Calculated properties

With HSE, we obtain for Sr3BaAsSe2I (space group Pm) a crystallographic density Dx of 4.572 g cm⁻³, a mean NN distance of 3.156 angstrom, an a-axis lattice constant of 7.922 angstrom, a b-axis lattice constant of 4.603 angstrom, a lattice parameter c of 7.988 angstrom and an interaxial angle β in the conventional cell of 108.6 °.
Calculations on Tl2SCl4IBr (space group I4mm) with HSE yield a crystallographic density Dx of 4.809 g cm⁻³, a mean NN distance of 2.643 angstrom, an a-axis lattice constant of 7.247 angstrom, a lattice parameter c of 10.38 angstrom and an average nearest-neighbor distance at the 12-coordinate Tl site of 3.649 angstrom.
With r²SCAN, we obtain for FePb (space group P6/mmm) a crystallographic density Dx of 10.61 g cm⁻³, a mean NN distance of 2.780 angstrom, an a-axis lattice constant of 5.494 angstrom, a lattice parameter c of 4.726 angstrom and an average nearest-neighbor distance at the 6-coordinate Pb site of 2.813 angstrom.
With HSE, we obtain for LiGaSeS (space group I212121) a crystallographic density Dx of 3.602 g cm⁻³, a mean NN distance of 2.363 angstrom, an a-axis lattice constant of 5.654 angstrom, a b-axis lattice constant of 5.783 angstrom, a lattice parameter c of 10.59 angstrom and an average distance from S to its 4 nearest neighbors of 2.374 angstrom.
With r²SCAN+D3(BJ), we obtain for BiSb3Te6 (space group Pm) a crystallographic density Dx of 6.669 g cm⁻³, a mean NN distance of 3.013 angstrom, an a-axis lattice constant of 7.470 angstrom, a b-axis lattice constant of 4.305 angstrom, a lattice parameter c of 10.67 angstrom and an interaxial angle β in the conventional cell of 103.5 °.
Calculations on Y3SeP2 (space group Immm) with GGA-PBEsol yield a crystallographic density Dx of 5.052 g cm⁻³, a mean NN distance of 2.773 angstrom, an a-axis lattice constant of 3.973 angstrom, a b-axis lattice constant of 5.631 angstrom, a lattice parameter c of 11.98 angstrom and an average nearest-neighbor distance at the 6-coordinate Y site of 2.817 angstrom.
With r²SCAN, we obtain for half-Heusler SnPtTi (space group F-43m) a crystallographic density Dx of 10.12 g cm⁻³, a mean NN distance of 2.682 angstrom, an a-axis lattice constant of 6.193 angstrom and an average nearest-neighbor distance at the 4-coordinate Sn site of 2.682 angstrom. Experimentally, it has a = 6.16 Å (diffraction).
Calculations on half-Heusler PtTiGe (-1.5% biaxial strain parallel to (110)) with r²SCAN yield a crystallographic density Dx of 10.13 g cm⁻³, a mean NN distance of 2.548 angstrom, a d_min(Ge–first shell) of 2.549 angstrom, a distance from germanium to the furthest atom in its first coordination sphere of 2.574 angstrom and a strain along the (110) plane normal of 1.277 %.
With r²SCAN, we obtain for Ag6S2Se (space group I4/mmm) a crystallographic density Dx of 7.133 g cm⁻³, a mean NN distance of 2.690 angstrom, an a-axis lattice constant of 4.409 angstrom, a lattice parameter c of 18.93 angstrom and a mean distance between the Ag site and its first-shell neighbors of 2.929 angstrom.
With r²SCAN+D3(BJ), we obtain for ZrPb2S3Se3 (space group P3m1) a crystallographic density Dx of 6.059 g cm⁻³, a mean NN distance of 2.702 angstrom, an a-axis lattice constant of 3.830 angstrom, a lattice parameter c of 18.09 angstrom and an average nearest-neighbor distance at the 6-coordinate Pb site of 2.761 angstrom.
Calculations on Cd4Te3S (space group P-43m) with r²SCAN yield a crystallographic density Dx of 5.510 g cm⁻³, a mean NN distance of 2.684 angstrom, an a-axis lattice constant of 6.387 angstrom, an average distance from Te to its 4 nearest neighbors of 2.826 angstrom and an average distance from S to its 4 nearest neighbors of 2.598 angstrom.
Calculations on RuIr7 (space group P-6m2) with r²SCAN yield a crystallographic density Dx of 21.08 g cm⁻³, a mean NN distance of 2.708 angstrom, an a-axis lattice constant of 5.466 angstrom, a lattice parameter c of 4.404 angstrom, an average distance from Ru to its 12 nearest neighbors of 2.719 angstrom and an average distance from Ir to its 12 nearest neighbors of 2.721 angstrom.
Calculations on Rh2Re (space group Immm) with r²SCAN yield a crystallographic density Dx of 15.58 g cm⁻³, a mean NN distance of 2.668 angstrom, an a-axis lattice constant of 2.693 angstrom, a b-axis lattice constant of 3.823 angstrom, a lattice parameter c of 8.115 angstrom and an average nearest-neighbor distance at the 12-coordinate Re site of 2.696 angstrom.
With HSE06+D3, we obtain for Nb2TaSe6H3 (space group Cm) a crystallographic density Dx of 7.004 g cm⁻³, a mean NN distance of 2.286 angstrom, an a-axis lattice constant of 5.874 angstrom, a b-axis lattice constant of 10.17 angstrom, a lattice parameter c of 6.975 angstrom and an interaxial angle β in the conventional cell of 106.3 °.
Calculations on RuB (space group P63/mmc) with r²SCAN yield a crystallographic density Dx of 9.216 g cm⁻³, a mean NN distance of 2.118 angstrom, an a-axis lattice constant of 3.384 angstrom, a lattice parameter c of 4.067 angstrom and an average nearest-neighbor distance at the 6-coordinate Ru site of 2.202 angstrom.
With r²SCAN, we obtain for InKSi2O6 (space group C2/c) a crystallographic density Dx of 4.122 g cm⁻³, a mean NN distance of 1.775 angstrom, an a-axis lattice constant of 9.990 angstrom, a b-axis lattice constant of 9.439 angstrom, a lattice parameter c of 5.390 angstrom and an interaxial angle β in the conventional cell of 104.0 °.
Calculations on TaSrNO2 (space group P4mm) with HSE yield a crystallographic density Dx of 7.755 g cm⁻³, a mean NN distance of 2.080 angstrom, an a-axis lattice constant of 3.969 angstrom, a lattice parameter c of 4.276 angstrom and an average nearest-neighbor distance at the 12-coordinate Sr site of 2.891 angstrom.
With r²SCAN, we obtain for PtPdLu2P2 (space group Cm) a crystallographic density Dx of 10.92 g cm⁻³, a mean NN distance of 2.568 angstrom, an average distance from Pt to its 3 nearest neighbors of 2.357 angstrom and an average distance from Pd to its 3 nearest neighbors of 2.350 angstrom.
Calculations on HfZnSiO5 (space group C2/c) with r²SCAN yield a crystallographic density Dx of 5.657 g cm⁻³, a mean NN distance of 1.738 angstrom, an a-axis lattice constant of 7.654 angstrom, a b-axis lattice constant of 8.131 angstrom, a lattice parameter c of 7.619 angstrom and an interaxial angle β in the conventional cell of 119.4 °.
Calculations on Pb7SnNi2 (space group C2) with r²SCAN yield a crystallographic density Dx of 10.34 g cm⁻³, a mean NN distance of 2.769 angstrom, an a-axis lattice constant of 6.482 angstrom, a b-axis lattice constant of 12.90 angstrom, a lattice parameter c of 6.477 angstrom and an interaxial angle β in the conventional cell of 91.45 °.
Calculations on NiHf6Ge2 (space group P-62m) with r²SCAN yield a crystallographic density Dx of 12.42 g cm⁻³, a mean NN distance of 2.732 angstrom, an a-axis lattice constant of 7.478 angstrom, a lattice parameter c of 3.519 angstrom and an average nearest-neighbor distance at the 9-coordinate Ge site of 2.866 angstrom.
Calculations on Y2SeO5 (space group Aem2) with r²SCAN+D3(BJ) yield a crystallographic density Dx of 4.911 g cm⁻³, a mean NN distance of 1.916 angstrom, an a-axis lattice constant of 10.67 angstrom, a b-axis lattice constant of 15.87 angstrom, a lattice parameter c of 5.380 angstrom and a mean distance between the Y site and its first-shell neighbors of 2.177 angstrom.
Calculations on BaAuZn3 (space group I4mm) with r²SCAN yield a crystallographic density Dx of 7.945 g cm⁻³, a mean NN distance of 2.780 angstrom, an a-axis lattice constant of 4.512 angstrom, a lattice parameter c of 10.89 angstrom and a mean distance between the Zn site and its first-shell neighbors of 2.628 angstrom.
With HSE, we obtain for Pb2K2S3 (space group C2/m) a crystallographic density Dx of 4.190 g cm⁻³, a mean NN distance of 2.810 angstrom, an a-axis lattice constant of 14.22 angstrom, a b-axis lattice constant of 4.382 angstrom, a lattice parameter c of 7.699 angstrom and an interaxial angle β in the conventional cell of 103.5 °.
Calculations on Mg2GeO4 (space group Imma) with HSE yield a crystallographic density Dx of 4.287 g cm⁻³, a mean NN distance of 1.860 angstrom, an a-axis lattice constant of 5.818 angstrom, a b-axis lattice constant of 11.76 angstrom, a lattice parameter c of 8.390 angstrom and an average nearest-neighbor distance at the 4-coordinate Ge site of 1.770 angstrom. Measurements on Mg2GeO4 (olivine, Pnma) find a density of 4.018 g/cm³ (298 K).
Calculations on SnCaN2 (space group P4/nmm) with r²SCAN yield a crystallographic density Dx of 4.945 g cm⁻³, a mean NN distance of 2.117 angstrom, an a-axis lattice constant of 3.888 angstrom, a lattice parameter c of 8.298 angstrom and an average nearest-neighbor distance at the 5-coordinate Sn site of 2.122 angstrom.
With r²SCAN, we obtain for PdPtAgHf (space group Pmmm) a crystallographic density Dx of 14.53 g cm⁻³, a mean NN distance of 2.772 angstrom, an a-axis lattice constant of 3.689 angstrom, a b-axis lattice constant of 4.138 angstrom, a lattice parameter c of 4.401 angstrom and an average nearest-neighbor distance at the 12-coordinate Ag site of 2.888 angstrom.
Calculations on In6S2Se2Te5 (space group C2/m) with r²SCAN+D3(BJ) yield a crystallographic density Dx of 6.006 g cm⁻³, a mean NN distance of 2.714 angstrom, an a-axis lattice constant of 21.44 angstrom, a b-axis lattice constant of 4.079 angstrom, a lattice parameter c of 10.09 angstrom and an interaxial angle β in the conventional cell of 103.8 °.
Calculations on Al4GaN2Sb3 (space group I-4m2) with r²SCAN yield a crystallographic density Dx of 4.874 g cm⁻³, a mean NN distance of 2.227 angstrom, an a-axis lattice constant of 3.666 angstrom, a lattice parameter c of 28.94 angstrom and an average nearest-neighbor distance at the 4-coordinate Sb site of 2.643 angstrom.
Calculations on GaAuMg4 (space group I422) with r²SCAN yield a crystallographic density Dx of 5.037 g cm⁻³, a mean NN distance of 2.791 angstrom, an a-axis lattice constant of 6.640 angstrom, a lattice parameter c of 5.442 angstrom and an average nearest-neighbor distance at the 10-coordinate Au site of 2.805 angstrom.
With r²SCAN, we obtain for AlW2Mo5 (space group I4/mmm) a crystallographic density Dx of 11.66 g cm⁻³, a mean NN distance of 2.699 angstrom, an a-axis lattice constant of 4.454 angstrom, a lattice parameter c of 12.56 angstrom and an average nearest-neighbor distance at the 8-coordinate Al site of 2.745 angstrom.
Calculations on ZrHf2GeO8 (space group I-4) with r²SCAN yield a crystallographic density Dx of 8.262 g cm⁻³, a mean NN distance of 1.938 angstrom, an a-axis lattice constant of 4.995 angstrom, a lattice parameter c of 10.45 angstrom, an average distance from Zr to its 4 nearest neighbors of 2.045 angstrom and an average distance from Hf to its 4 nearest neighbors of 2.100 angstrom.